{"formula": "orthorhombic ZrRuP", "sg": "Pnma", "xc": "DFT (PBEsol)", "volume [Å³/atom]": 15}
{"formula": "tetragonal PdPb2(101) surface", "sg": "I4/mcm", "case": "11.3 Å film", "xc": "DFT (PBE)", "mean distance to the nearest neighbour [Å]": 2.895, "distance between the film's outermost nuclei [Å]": 9.690, "shortest distance between two atoms [Å]": 2.785}
{"formula": "cubic MnCoNi2(110) surface", "sg": "F-43m", "case": "4.0 Å film", "xc": "DFT (PBEsol)", "work function [eV]": 4.7}
{"formula": "anti-PbCl2-type Rb2S(010) surface", "case": "7.6 Å film", "xc": "PBE0@PBE", "electron affinity [eV]": 1.0}
{"formula": "GeSiO4", "sg": "P-421m", "case": "(100) surface, 6.5 Å film", "xc": "PET-OMAD-S (machine-learned potential)", "surface energy [J/m2]": 1.1}
{"formula": "monoclinic Co2Al3", "sg": "C2/m", "xc": "DFT (PBE)", "remark": "doubtful: it includes the strain energy of another functional's geometry", "formation energy [eV/atom]": -0.3}
{"formula": "monoclinic PdNi5", "sg": "P2/m", "xc": "vdW-DF-cx", "calculated band gap [eV]": 0.0}
{"formula": "Fe2SSe", "sg": "P4/nmm", "case": "under +1.5% of biaxial strain in the (001) plane", "xc": "r2SCAN meta-GGA", "remark": "doubtful", "density of states within about 0.4 eV of the Fermi level [states/eV per atom]": 0.640}
{"formula": "orthorhombic Pd4Pt2Si3", "sg": "Amm2", "xc": "DFT (PBE)", "density of states within about 0.4 eV of the Fermi level [states/eV per atom]": 0.205}
{"formula": "geikielite (MgTiO3)", "sg": "R-3", "case": "(0001) facet, 4.6 Å film", "xc": "DFT (PBEsol)", "calculated smallest direct gap [eV]": 3.498, "experimental value": "bulk MgTiO3 (R-3): band gap 3.7 eV (298 K)"}
{"formula": "Cr2I2ClBr3", "case": "sheet", "xc": "DFT (PBE)", "remark": "doubtful", "electron affinity [eV]": 4.9}
{"formula": "orthorhombic HfSnS4(110) surface", "sg": "Imma", "case": "5.1 Å film", "xc": "vdW-DF", "remark": "doubtful: it includes the strain energy of another functional's geometry", "surface energy [J/m2]": 0.4}
{"formula": "trigonal La3YO6", "sg": "P3m1", "case": "O-site Cl (Cl_O) (site 3 of 6), 1 in 18", "xc": "DFT-LDA", "remark": "doubtful", "substitution energy [eV]": 3.5}
{"formula": "Mg2SiGeO6", "sg": "R3", "xc": "DFT-LDA", "volume [Å³/atom]": 9}
{"formula": "orthorhombic KCoO2", "sg": "Cmme", "case": "neutral K-site vacancy (V_K), 32-atom cell, from the pure elements", "xc": "DFT-LDA", "formation energy [eV]": 3.0}
{"formula": "MnBi2Te4", "case": "neutral Bi-on-Te antisite defect (Bi_Te) (next to 3 Mn) in a sheet, under +0.8% of biaxial strain in its plane, 28-atom cell, from the pure elements", "xc": "DFT (PBEsol)", "formation energy [eV]": 1.0}
{"formula": "LaOBiS2", "case": "free-standing 2D crystal", "xc": "r2SCAN meta-GGA", "ionization potential [eV]": 5.4}
{"formula": "beta-Sn", "xc": "DFT-LDA", "density of states within about 0.2 eV of the Fermi level [states/eV per atom]": 0.476, "mean Fermi velocity [10⁵ m/s]": 12.73}
{"formula": "monoclinic HfTa2Mo2C5", "sg": "C2/m", "case": "neutral C self-interstitial (C_i), 30-atom cell", "xc": "RPBE", "density of states within about 0.4 eV of the Fermi level [states/eV per atom]": 0.359}
{"formula": "tetragonal SnS2(110) surface", "sg": "I-42d", "case": "5.7 Å film", "xc": "HSEsol", "calculated smallest direct gap [eV]": 2.846, "experimental value": "bulk SnS2 (P-3m1): smallest direct gap 2.88 eV (optical measurement)"}
{"formula": "C15 CaAl2", "case": "neutral interstitial N atom (N_i), 24-atom cell, Ca-rich", "xc": "r2SCAN meta-GGA", "remark": "doubtful", "formation energy [eV]": -0.9}
{"formula": "trigonal InGaSe2", "sg": "P-3m1", "case": "free-standing 2D crystal, 1 layer", "xc": "DFT-LDA", "calculated band gap [eV]": 1.4}
{"formula": "half-Heusler TaFeSb", "case": "neutral Fe-on-Sb antisite defect (Fe_Sb), 24-atom cell, from the pure elements", "xc": "r2SCAN meta-GGA", "formation energy [eV]": 3.1}
{"formula": "AgFeAs", "sg": "P4/nmm", "case": "(001) surface, 12.2 Å film", "xc": "DFT (PBE)", "remark": "doubtful", "work function [eV]": 3.5}